Compound & Symmetry & Case & Theory & Remark & Result & observed \\
\hline
monoclinic CsLiMgS₂ & C2/m & P incorporated on the S sublattice (P_S) (5-fold site), sublattice concentration 1/12 & PBEsol & - & calculated widest gap in the density of states around EF 2.015 eV; calculated energy gap between occupied and unoccupied states 0.400 eV & - \\
orthorhombic CuO₆Ta₂ & Immm & W incorporated on the Ta sublattice (W_Ta), sublattice concentration 1/8 & PBEsol & doubtful & calculated widest gap in the density of states around EF 0.356 eV & undoped CuO6Ta2 (phase not stated): band gap 2.4 eV (approximate) \\
trirutile-type MgO₆Ta₂ & - & Re incorporated on the Ta sublattice (Re_Ta), sublattice concentration 1/8 & PBEsol0 & doubtful & calculated widest gap in the density of states around EF 2.072 eV & undoped MgO6Ta2 (P42/mnm): band gap 4.28 eV (absorption edge in optical transmission) \\
orthorhombic Al₂As₇Ga₆Sb & Pmm2 & neutral Al vacancy (V_Al), supercell of 32 atoms & mBEEF & doubtful: the moment doesn't fit the electron count, so bands are partly filled on this k-mesh & calculated widest gap in the density of states around EF 0.630 eV; calculated energy gap between occupied and unoccupied states 0.000 eV & - \\
wurtzite-stannite Cu2ZnGeS4 & Pmn21 & - & mBEEF & - & calculated widest gap in the density of states around EF 0.986 eV; calculated energy gap between occupied and unoccupied states 0.986 eV & band gap 2.1 eV (orthorhombic) \\
cubic MgO & Fm-3m & - & HSE06 & - & calculated widest gap in the density of states around EF 6.596 eV; calculated energy gap between occupied and unoccupied states 6.596 eV & band gap 7.8 eV (direct) \\
trigonal Hg₅S₆Zn & P3m1 & Ag incorporated on the Hg sublattice (Ag_Hg) (site 2 of 5), sublattice concentration 1/20 & HSE06 & - & calculated widest gap in the density of states around EF 0.564 eV; calculated energy gap between occupied and unoccupied states 0.000 eV & - \\
ordered Rb$_{0.5}$Na$_{0.5}$TaO$_3$ & P4/mmm & substitutional K impurity at the Rb site, 1 in 4 & r²SCAN & - & calculated widest gap in the density of states around EF 2.623 eV; calculated energy gap between occupied and unoccupied states 2.623 eV & - \\
rhombohedral Ca₄GeN₈Sn₃ & R-3m & neutral Ca vacancy (V_Ca) (site 2 of 2), supercell of 32 atoms & r²SCAN & - & calculated widest gap in the density of states around EF 1.604 eV; calculated energy gap between occupied and unoccupied states 0.000 eV & - \\
monoclinic AgInMg₂Se₄ & Cm & Cu incorporated on the Ag sublattice (Cu_Ag), sublattice concentration 1/4 & HSE06 & - & calculated widest gap in the density of states around EF 1.061 eV; calculated energy gap between occupied and unoccupied states 1.061 eV & - \\
tetragonal Cu₂S₄SnZn & I-4 & Pb incorporated on the Zn sublattice (Pb_Zn), sublattice concentration 1/4 & HSE06 & - & calculated widest gap in the density of states around EF 1.066 eV; calculated energy gap between occupied and unoccupied states 1.066 eV & - \\
Ga₂O₄Zn spinel & - & - & r2SCAN+SOC & - & calculated widest gap in the density of states around EF 3.235 eV; calculated energy gap between occupied and unoccupied states 3.235 eV & - \\